PdSc [Cmcm, #63], (010) slab, slab thickness = 9.8 Å; HSE06; work function: 3.36 eV
Fe$_2$ScYCGe$_2$ [Cm, #8], (010) slab, slab thickness = 9.6 Å; r²SCAN (remark: doubtful); work function: 4.20 eV
SrTiF$_6$ (strontium hexafluorotitanate) [Fm$\bar{3}$m, #225]; PET-MAD-S 1.6 (machine-learned potential); lowest optical phonon at the zone centre (negative if imaginary): -28.87 cm⁻¹
AlMo$_2$C [R3m, #160], (11$\bar{2}$0) slab, slab thickness = 9.0 Å; MACE-MPA-0 (machine-learned potential); surface energy: 2.49 J/m2
V$_2$WO$_6$ [P4$_2$/mnm, #136]; OFR2; net spin moment of the cell: 8 μB; largest spin moment on one atom: 1.724 μB; vs measured: ordered moment 0.9 μB (for V, neutron powder diffraction)
Al$_5$B$_{20}$C$_2$N$_{23}$ [P1, #1], dopants far apart; MS-PBEl (remark: doubtful: the moment doesn't fit the electron count, so bands are partly filled on this k-mesh); calculated widest gap near the Fermi level: 2.913 eV; calculated gap between filled and empty levels: 0.000 eV
Ti6AuAs2 [P-62m]; PBEsol; volume: 16.1 Å³/atom
BaY2NiO5 [Immm], (100) surface, 7.5 Å film; MACE-MPA-0 (machine-learned potential) (remark: not the ground state); surface energy: 1.18 J/m2
9R-BaRuO3 [R-3m], F substituting for O (site 2 of 2), 1 in 18; HSE06 (remark: doubtful: the cells may differ in a second way, such as a distortion that only some of them made, so their differences needn't come from the stated change); density of states within about 0.4 eV of the Fermi level: 0.221 states/eV per atom
MgPbSe2 [R3m], (11-20) surface, 12.0 Å film; MACE-MPA-0 (machine-learned potential); surface energy: 0.29 J/m2
Hf$_2$S$_2$TeSe, sheet; PET-MAD-S 1.6 (machine-learned potential); energy of formation: -1.53 eV/atom
AgPt$_2$Y$_5$ [Fmmm, #69], Ir on the Pt site, 1 out of 8; OFR2; density of states within about 0.4 eV of the Fermi level: 0.983 states/eV per atom
GaCu$_4$Pt [P$\bar{3}$m1, #164], (11$\bar{2}$0) slab, slab thickness = 4.1 Å; optB88-vdW (remark: doubtful: it includes the strain energy of another functional's geometry); surface energy: 1.50 J/m2
Sn$_3$Ir$_4$La$_2$Sb [P$\bar{4}$m2, #115], neutral interstitial O atom, 30-atom supercell; HSE06; density of states within about 0.4 eV of the Fermi level: 0.309 states/eV per atom
LaRu2SiAs [I4mm]; PBEsol; density of states within about 0.2 eV of the Fermi level: 0.449 states/eV per atom; shear modulus (Hill average): 84.88 GPa; Young's modulus (Hill average): 211.9 GPa; elastic constant C11: 269.1 GPa; elastic constant C12: 118.2 GPa; elastic constant C13: 84.07 GPa
LiCrSe2 [P-3m1], (10-10) surface, 9.5 Å film; HISS; net moment: 0.75 μB/atom
Rh$_4$TiMg$_3$ [R$\bar{3}$m, #166], (11$\bar{2}$0) slab, slab thickness = 10.9 Å; r2SCAN+D3(BJ) (remark: doubtful: it includes the strain energy of another functional's geometry); surface energy: 2.24 J/m2
TlCl (thallous chloride) [Fm$\bar{3}$m, #225], (001) slab, slab thickness = 12.7 Å; r²SCAN; calculated smallest direct gap: 3.442 eV; vs measured: bulk TlCl (CsCl structure, Pm-3m): smallest direct gap 3.41 eV (4.2 K, X6+ to X6-)
C14 Laves phase Tc$_2$Sc [P6$_3$/mmc, #194], Zr on the Sc site, 1 out of 12; HSE03; density of states within about 0.4 eV of the Fermi level: 0.677 states/eV per atom
TaLaSi$_3$, (11-20) film, about 9 Å thick, orientation given in the ordered crystal's axes, with gallium in place of the outermost silicon; HISS; density of states within about 0.2 eV of the Fermi level: 0.454 states/eV per atom
HfY$_2$N$_3$ [I4/mmm, #139]; PBEsol; density of states within about 0.4 eV of the Fermi level: 0.178 states/eV per atom
Y$_4$CS$_3$ [I4/mmm, #139], (100) slab, slab thickness = 13.4 Å; vdW-DF3-opt2; density of states within about 0.2 eV of the Fermi level: 0.375 states/eV per atom
La4NiPd3Zn2 [Cm]; HSE06; volume: 22.5 Å³/atom
RuTiBa$_2$O$_6$ [I4/mmm, #139]; PBEsol+DMFT; largest lasting moment of a d shell in the paramagnet: 1.571 μB; largest instantaneous moment of a d shell: 2.001 μB
ReNaF$_6$ [Fm$\bar{3}$m, #225], Cr on the Re site, 1 out of 4; PBEsol; density of states within about 0.4 eV of the Fermi level: 0.518 states/eV per atom; spin polarisation near the Fermi level: 99.72 %; net spin moment of the cell: 7 μB; largest spin moment on one atom: 1.290 μB
GaNi$_7$P$_2$ [I4/mmm, #139], (100) slab, slab thickness = 3.6 Å; r2SCAN+rVV10; density of states within about 0.2 eV of the Fermi level: 0.852 states/eV per atom
Pt$_4$SSe$_5$Te$_2$ [P1, #1], neutral Se self-interstitial, 24-atom simulation cell, with respect to the elemental phases; HSE06 (remark: doubtful: it includes the strain energy of another functional's geometry); defect formation energy: 1.96 eV
GaCo$_3$Sc$_4$ [P4/mmm, #123]; r²SCAN; density of states within about 0.4 eV of the Fermi level: 0.399 states/eV per atom; spin polarisation near the Fermi level: 17.15 %; largest spin moment on one atom: 1.152 μB
AuPdV [I4mm, #107], (100) slab, slab thickness = 11.0 Å; r²SCAN; calculated band gap: 0.00 eV
EuRbO$_2$ [R$\bar{3}$m, #166]; PBEsol; lattice constant a: 3.544 Å; lattice constant c: 19.31 Å; vs measured: a = 3.572, c = 19.53 Å (diffraction)
CuCo$_7$ [Fm$\bar{3}$m, #225], Zn on the Cu site, 1 out of 4; r²SCAN; substitution energy: -0.05 eV
Ta3Nb2VC6 [C2/m], (010) surface, 4.7 Å film; r2SCAN+SOC; work function: 4.07 eV